| compound | space group | expt. | functional | remark | result |
|---|---|---|---|---|---|
| Cl2NW | Cmcm, orthorhombic | - | r2SCAN+U+rVV10 | - | density 4.68 g/cm³; energy above competing phases 227 meV/atom; states at Fermi level 0.13 per eV per atom |
| AgCl2Co | P-3m1, trigonal | - | r2SCAN+rVV10 | - | density 5.43 g/cm³; energy above competing phases 287 meV/atom; cohesive energy 3.21 eV/atom |
| NiO4P | Cmcm, orthorhombic | - | r2SCAN+rVV10 | - | density 4.36 g/cm³; cohesive energy 5.12 eV/atom; states at Fermi level 0.15 per eV per atom |
| AgFeKTe2 | I-4m2, tetragonal | - | r²SCAN | - | density 5.18 g/cm³; energy above competing phases 75 meV/atom; cohesive energy 3.03 eV/atom |
| CsF6HfNa | R3, rhombohedral | - | HSE06 | - | volume 20 Å³ per atom |
| Ca2Pd4GeAs | Pmn21 | - | PBEsol | - | computed band gap 0.0 eV |
| FeH8Sr | I4mm, tetragonal | - | r²SCAN | - | density 3.08 g/cm³; energy above competing phases 53 meV/atom; cohesive energy 2.72 eV/atom |
| AsNbO5 | P4/n, tetragonal | - | r²SCAN | - | net moment 0.0 μB per atom |
| Sr3BrF5 | Cmcm | - | PBE | - | density 4.44 g/cm³; energy above competing phases 62 meV/atom; cohesive energy 4.92 eV/atom |
| ZrCl | R-3m | formation enthalpy = -63 kcal/mol (single crystal, 298.15 K) | rev-vdW-DF2 | - | energy of formation -1.4 eV per atom |
| vacancy-ordered double perovskite Cl6Cs2Zr | - | volume = 31.31 Å³/atom (diffraction) | PBE | - | volume 35 Å³ per atom |
| BeFH | Pmna, orthorhombic | - | r2SCAN+rVV10 | - | exfoliation energy 7.9 meV/Å² |
| Rh2Si2Tb | I4/mmm, tetragonal | saturation moment per atom = 1.81 μB (single crystal, in a saturating field, 4.2 K, extraction magnetometry) | PBE | 4f moments left out | net moment 0.0 μB per atom |
| YMnCo4 | Cmmm | - | r²SCAN | - | largest atomic moment 3.62 μB; magnetisation 1.31 T; size of the spin polarisation at Fermi level 58 %; lead of parallel spins over the best other order 93 meV per magnetic atom |
| BaCaMgTe3 | Cmcm | - | r²SCAN | - | density 4.62 g/cm³; energy above competing phases 30 meV/atom; cohesive energy 3.78 eV/atom |
| CaFeN3Si | Cc, monoclinic | - | r²SCAN | - | largest atomic moment 3.39 μB; magnetisation 0.00 T; lead of parallel spins over the best other order -295 meV per magnetic atom |
| Ba2FeNbO6 | Fm-3m, cubic | - | r2SCAN+U | - | density 6.44 g/cm³; energy above competing phases -46 meV/atom |
| Cs2CoCl6 | Fm-3m | - | r2SCAN+U | - | largest atomic moment 0.13 μB; magnetisation 0.04 T; size of the spin polarisation at Fermi level 98 %; lead of parallel spins over the best other order 6 meV per magnetic atom |
| H8OsSr | Ccce, orthorhombic | - | PBE | - | energy of formation -0.3 eV per atom |
| (C2H6O)(Br2) | C2/c, monoclinic | - | r2SCAN+D4 | - | volume 15 Å³ per atom |
| HgMnSe4Sn | P222, orthorhombic | - | r²SCAN | - | density 5.73 g/cm³; energy above competing phases 27 meV/atom; cohesive energy 2.94 eV/atom |
| LiSeTeY | R3m, rhombohedral | - | HSE06 | - | computed least direct gap 3.02 eV |
| F3Fe | Fd-3m, cubic | F3Fe (R-3c): formation enthalpy = -1042 kJ/mol (298 K) | PBE | - | energy of formation -2.2 eV per atom |
| Cs2O4S | C2/m, monoclinic | Cs2O4S (Pnma): volume = 20.00 Å³/atom (diffraction) | PBE | - | volume 26 Å³ per atom |